At the vdW-DF-C09 level, ordered Mg₀.₅Cd₀.₅S (P3m1) shows a mean atomic volume of 24.1 Å³/atom.
At the DFT-LDA level, Mg2La (P63/mmc) shows a mean atomic volume of 25.7 Å³/atom. In the lab, Mg2La (Fd-3m) shows a volume of 28.27 Å³/atom (diffraction).
According to WC, lithium bismuth oxide (LiBiO₂) (R3̄m) has a mean atomic volume of 13.5 Å³/atom. Measurements on LiBiO2 (Ibam) find a volume of 14.51 Å³/atom (diffraction).
At the PET-MAD-S 1.6 (machine-learned potential) level, B2 RuAl (Pm-3m) (at 3 GPa) shows a mean atomic volume of 13.0 Å³/atom. In the lab, RuAl (Pm-3m) at ambient pressure shows a volume of 13.39 Å³/atom (diffraction).
At the PBE+D3(BJ) level, MoNbS4 (P-6m2) (-1.2% biaxial strain in the (0001) plane) shows a mean atomic volume of 17.6 Å³/atom.
At the PET-OMat-S (machine-learned potential) level, NbTa₂CN₂ (Amm2) shows a mean atomic volume of 11.8 Å³/atom.
According to GGA-PBE, ordered Mg₀.₅Zn₀.₅O (P4/mmm) ([110] axis strained uniaxially by -1.5%) has a mean atomic volume of 9.9 Å³/atom.
At the rigid-ion Morse (force field) level, ordered Mg₀.₇₅Zn₀.₂₅O (Cmmm) shows a mean atomic volume of 9.4 Å³/atom.
At the PBE+D3(BJ) level, silver indium chloride (AgInCl₄) (C2/m) ((100) in-plane biaxial strain of -1.5%) shows a mean atomic volume of 24.6 Å³/atom.
At the GGA-PBE level, ordered InP₀.₁₂₅As₀.₈₇₅ (Pm) shows a mean atomic volume of 29.2 Å³/atom.
At the r²SCAN level, ScGe2TaO6 (Amm2) shows a mean atomic volume of 13.4 Å³/atom.
According to GFN1-xTB (tight binding), cubic titanium disulfide (Fd3̄m) has a mean atomic volume of 18.8 Å³/atom. Measurements on TiS2 (C2/m) find a volume of 39.12 Å³/atom (diffraction).
According to rigid-ion Morse (force field), MgZn2O3 (C2/m) (+0.8% uniaxial strain along [100]) has a mean atomic volume of 9.2 Å³/atom.
At the PBE+D3(BJ) level, antimony selenide (C2/m) shows a mean atomic volume of 26.1 Å³/atom. Measurements on Sb2Se3 (Pnma) find a volume of 26.92 Å³/atom (diffraction).
At the GGA-PBE level, intermetallic CoCu₅Sn₆ (R3̄) ((0001) in-plane biaxial strain of -3%) shows a mean atomic volume of 18.2 Å³/atom.
According to revPBE, PtCo₃GeSi₃ (Pm) has a mean atomic volume of 13.2 Å³/atom.